Simulation summary

mBEEF gives rubidium thallium sulfide (RbTlS5) (space group Cm, monoclinic) a computed widest DOS gap near the Fermi level E_F of 2.077 eV and a computed occupied-unoccupied gap of 2.077 eV.
evGW0@r²SCAN gives the Sb_Se defect (site 3 of 3) in SSe3Sr4 (space group P2/c, monoclinic) (1/12 substitution) (remark: doubtful) a computed widest DOS gap near the Fermi level E_F of 1.313 eV.
r2SCAN predicts that the Ag_Ti defect in geikielite (MgO3Ti) (space group R-3, rhombohedral) (1/8 substitution) has a computed widest DOS gap near the Fermi level E_F of 2.113 eV and a computed occupied-unoccupied gap of 0.000 eV. In the lab, undoped MgO3Ti (R-3) shows a band gap of 3.7 eV (298 K).
PBEsol gives Ga2S2Se2Sr (space group Cccm, orthorhombic) a computed widest DOS gap near the Fermi level E_F of 2.112 eV and a computed occupied-unoccupied gap of 2.112 eV.
HSE06 predicts that a neutral Zn interstitial in Hg2Zn3S4Se (space group I-4m2) (30-atom cell) has a computed widest DOS gap near the Fermi level E_F of 1.000 eV and a computed occupied-unoccupied gap of 1.000 eV.
HSE06 gives the neutral Zn_S defect in gunningite (H2O5SZn) (calculated in a cell of 36 atoms) a computed widest DOS gap near the Fermi level E_F of 2.905 eV, a computed occupied-unoccupied gap of 2.582 eV, a total spin magnetic moment of the cell of 4 Bohr magnetons and a largest local spin magnetic moment μ_spin of 0.774 Bohr magnetons.
HSE06 predicts that the neutral Al_Y defect in yttrium scandium aluminum nitride (YScAl2N4) (space group P2/m, monoclinic) (calculated in a cell of 32 atoms) has a computed widest DOS gap near the Fermi level E_F of 2.065 eV and a computed occupied-unoccupied gap of 2.065 eV.
B3LYP gives the Cr_Cd defect in chalcopyrite CdP2Si (1/10 substitution) a computed widest DOS gap near the Fermi level E_F of 2.145 eV, a computed occupied-unoccupied gap of 2.145 eV, a total spin magnetic moment of the cell of 4 Bohr magnetons and a largest local spin magnetic moment μ_spin of 3.555 Bohr magnetons. As measured, undoped CdP2Si (I-42d) has a band gap of 2.2 eV.